First-principles data

When Cs2BeSiTe2Se2 (C2) is calculated with G0W0 with spin-orbit coupling, the calculated band-gap energy is 3.59 eV.
We ran DFT-r2SCAN on BaAl2C2 (I4/mcm) and found that its calculated band-gap energy is 0.99 eV.
When Si25C23 (P3m1) is calculated with DD-r2SCANH, the calculated band-gap energy is 2.02 eV.
When In8Ga3N11 (Cmc21) is calculated with DD-RSH-CAM with spin-orbit coupling, the calculated band-gap energy is 1.23 eV.
We ran r2SCAN+rVV10 on BeAl2SnAs4 (I-42m) and found that its calculated band-gap energy is 1.15 eV.
We ran r2SCAN+rVV10 on LiAgSiTe3 (Cc) and found that its calculated band-gap energy is 1.39 eV.
We ran DD-RSH-CAM with spin-orbit coupling on ZnRh2O4 (Fd-3m) and found that its calculated band-gap energy is 3.70 eV. Experimentally, it has a band gap of 2.2 eV (spinel, approximate).
When Li2ZnSnSe4 (I-4) is calculated with DFT-HSE06, the calculated band-gap energy is 2.56 eV. Experimentally, Li2ZnSnSe4 (monoclinic, Pc) has a band gap of 2.0 eV.
When MnGaAl3 (Imma) is calculated with DFT-r2SCAN, the calculated band-gap energy is 0.00 eV.
We ran DFT-r2SCAN on YScAl (Pnma) and found that its calculated band-gap energy is 0.00 eV.
When Bi2Sb4O13 (C2/c) is calculated with DFT-HSE06, the calculated band-gap energy is 1.84 eV.
When perovskite BaZrS3 (start: r²SCAN) is calculated with GW (G0W0@r2SCAN), the calculated band-gap energy is 1.91 eV. When it is measured, the band gap is 1.81 eV (distorted perovskite, ceramic, 300 K, photoluminescence).
When ZnTi3N2 (P63/mmc) is calculated with DFT-r2SCAN, the calculated band-gap energy is 0.00 eV.
When MgZn2In4Al3SnSbN12 (P1) is calculated with r2SCAN+rVV10, the calculated band-gap energy is 0.97 eV.
We ran r2SCAN+rVV10 on Rb4MgO3 (P-1) and found that its calculated band-gap energy is 2.73 eV.
We ran DFT-HSE06 on Y12O11(O2)7 (P1) and found that its calculated band-gap energy is 4.35 eV.
We ran DFT-HSE06 on Cd14SnSe16 (Cmm2) and found that its calculated band-gap energy is 1.41 eV.
When double perovskite Ba2MgWO6 (Fm-3m) is calculated with DD-r2SCANH with spin-orbit coupling, the calculated band-gap energy is 5.24 eV.
We ran DFT-r2SCAN on MgZn2S3 (Cmc2_1) and found that its calculated band-gap energy is 3.25 eV.
When BeZnSi2As4 (I-4) is calculated with DFT-HSE06, the calculated band-gap energy is 1.77 eV.
When LuNiIn2 (Cmcm) is calculated with DFT-r2SCAN, the calculated band-gap energy is 0.00 eV.
When LaBiAl2O6 (R3) is calculated with DFT-r2SCAN, the calculated band-gap energy is 3.87 eV.
When SrCa2GeI2 (C2) is calculated with DFT-HSE06, the calculated band-gap energy is 1.09 eV.
We ran DFT-HSE06 on YAs (F-43m) and found that its calculated band-gap energy is 2.28 eV.
When Ca11ThC24 (Pm) is calculated with r2SCANh, the calculated band-gap energy is 0.00 eV.
We ran r2SCAN+rVV10 on RhAsSe (P21) and found that its calculated band-gap energy is 0.74 eV.
When Hf2ON2 (Ibca) is calculated with DFT-HSE06, the calculated band-gap energy is 3.12 eV.
We ran DFT-HSE06 on Tb7BiO12 (Pa-3) (remark: 4f levels left out) and found that its calculated band-gap energy is 4.00 eV.
When Rb4Y3BiO8 (P6_3/mmc) is calculated with DFT-HSE06, the calculated band-gap energy is 3.81 eV.
We ran DFT-HSE06 on Ba4Sr12LaSbS16 (P-1) and found that its calculated band-gap energy is 1.72 eV.
We ran DFT-HSE06 on ZnSnN2 (P31m) and found that its calculated band-gap energy is 0.72 eV.
We ran DFT-HSE06 on Ba2BiRhO5 (Cmcm) and found that its calculated band-gap energy is 1.03 eV.